formula, space group, system, method, theoretical band gap [eV], expt.
potassium tetrafluoroferrate(III), "Cmcm, No. 63", -, HSE06 hybrid DFT, 4.91, -
Ag2PdCl5, "P-1, No. 2", -, HSE06 hybrid DFT, 0.99, -
LaBC7, "Ama2, No. 40", -, DFT (PBE), 0.00, -
LiBaSeF, "P4/nmm, No. 129", -, HSE06 hybrid DFT, 4.10, -
PbAu2S2, "I4_1/amd, No. 141", -, HSE06 hybrid DFT, 1.63, -
Zn2(NH2)Cl3, "C2, No. 5", -, HSE06 hybrid DFT, 5.25, -
double perovskite Cs2CuSbCl6, -, -, r2SCAN meta-GGA, 0.87, "Cs2CuSbCl6 (double perovskite, Fm-3m): optical gap = 1.5 eV (film, 298 K, direct, UV-Vis Tauc plot)"
cinnabar mercury telluride, "P3_121, No. 152", -, evGW0, 1.03, "HgTe (F-43m): band gap = 0 eV (a semimetal, at an unstated temperature)"
Sr2PdH4, "Cmc2_1, No. 36", -, HSE06 hybrid DFT, 2.13, -
rhombohedral bismuth triiodide, "R-3, No. 148", -, DD-r2SCANH with spin-orbit coupling, 2.19, band gap = 1.67 eV
PdPt3S4, "P4_2/m, No. 84", -, HSE06 hybrid DFT, 0.88, -
matlockite-type strontium fluorobromide, -, -, PBE0, 7.11, -
Cs2PbO3, Cmcm, -, HSEsol, 3.02, -
chalcopyrite cadmium silicon phosphide, -, -, HSE06 hybrid DFT, 2.02, "band gap = 2.1 eV (chalcopyrite, 77 K, pseudodirect)"
Sr2LuO2(BO3), "Pm, No. 6", -, HSE06 hybrid DFT, 5.10, -
EuAgBi, P63mc, -, r2SCAN meta-GGA, 0.00, -
β-SrCN2, R-3m, start: HSE06, GW (G0W0 from HSE06), 5.88, -
CsGaSn2S6, "P1, No. 1", -, HSE06 hybrid DFT, 3.13, -
NbMoO4, "P2_1, No. 4", -, r2SCAN meta-GGA, 0.00, -
Th3Ir4Si4, "Immm, No. 71", -, r2SCAN meta-GGA, 0.00, -
BeSiF6, "Fm-3m, No. 225", start: r²SCAN, GW (G0W0 from r2SCAN), 13.67, -
SnSi4Se2S4, "I-4m2, No. 119", -, HSE06 hybrid DFT, 2.76, -
lead selenide, "P4/nmm, No. 129", -, HSE06 hybrid DFT, 0.62, PbSe (Fm-3m): band gap = 0.28 eV (300 K)
RuSi2BP5, "P1, No. 1", -, DFT (PBE), 1.29, -
KTiF4, "P2_1/m, No. 11", -, r2SCAN+U, 2.23, -
RbAgHgTe2, I-4m2, -, HSE06 hybrid DFT, 0.89, -
NaLu5Ti2O12, "P-1, No. 2", -, r2SCANh, 4.60, -
NaTaF4, "P2_1/c, No. 14", -, r2SCAN+rVV10, 0.97, -
Ac3SbO3F3, "R3m, No. 160", -, r2SCAN+rVV10, 1.83, -
NaBiO2, "Pm, No. 6", -, HSE06+D3, 0.64, -
LiMnGeF7, "C2, No. 5", -, HSE06 hybrid DFT, 4.91, -
Na2BeSi5O12, C2, -, HSE06 hybrid DFT, 7.24, -